Computed values

CsCl-type KH; DFT-HSE06; computed minimum direct energy gap 4.71 eV
BiSbTe3 (R3m); HSE06+D3; computed minimum direct energy gap 0.42 eV; D_calc 7.55 g cm⁻³; ΔE vs. competing phases 2 meV atom⁻¹
CaAg2O4 (I4_1/a); DFT-HSE06; computed minimum direct energy gap 2.70 eV; D_calc 5.97 g cm⁻³; ΔE vs. competing phases 64 meV atom⁻¹
WSb2O6 (Fmm2); DFT-HSE06; computed minimum direct energy gap 3.35 eV [expt.: WSb2O6 (P-1): band gap 2.38 eV (nanostructure, UV-vis absorption edge of a suspension)]
Sr2NiTiO6 (Fm-3m); DFT-HSE06; computed minimum direct energy gap 1.67 eV
Sillén-type BaBiO2Br (Cmcm); DFT-HSE06; computed minimum direct energy gap 4.33 eV
AlVO4 (I-4); DFT-HSE06; computed minimum direct energy gap 5.19 eV
Al2S3 (R-3c); DFT-HSE06; computed minimum direct energy gap 3.70 eV [expt.: Al2S3 (P61): band gap 4.1 eV]
Al2VO4(PO4) (C2); DFT-r2SCAN; computed minimum direct energy gap 4.10 eV
BPS4 (I222); DFT-HSE06; computed minimum direct energy gap 3.27 eV [expt.: BPS4 (alloy, Ibam): band gap 3.3 eV (UV-vis-NIR spectroscopy)]
Mg2AsI (R-3m); DFT-HSE06; computed minimum direct energy gap 2.92 eV
cubic CsPbF3 (Pm-3m); DFT-HSE06; computed minimum direct energy gap 3.81 eV
RbPS2 (Imma); HSE06+D3; computed minimum direct energy gap 0.47 eV; D_calc 2.79 g cm⁻³; ΔE vs. competing phases 89 meV atom⁻¹
NaMgAs (P4/nmm); DFT-HSE06; computed minimum direct energy gap 1.83 eV
Li2B4O7 (I4_1cd); r2SCAN+rVV10; computed minimum direct energy gap 6.81 eV [expt.: optical gap 7.3 eV (absorption edge)]
K4HgAs2 (R-3m); DFT-HSE06; computed minimum direct energy gap 1.43 eV
LiLaS2 (P3m1); DFT-HSE06; computed minimum direct energy gap 4.03 eV
Tl2PdSe2 (Pbam); DFT-HSE06; computed minimum direct energy gap 0.84 eV
Rb2LiAlH6 (P-3m1); r2SCAN+rVV10; computed minimum direct energy gap 3.24 eV
HAsO2 (Pc); r2SCAN+D4; computed minimum direct energy gap 5.02 eV
Cs2K2TiO4 (I-42m); DFT-HSE06; computed minimum direct energy gap 4.27 eV
ordered Na0.5Li0.5O (P6_3/mmc); DFT-HSE06; computed minimum direct energy gap 3.74 eV
CsPtH (Cmcm); DFT-r2SCAN; computed minimum direct energy gap 0.92 eV
BaPb3Cl8 (I4/mmm); DFT-HSE06; computed minimum direct energy gap 4.75 eV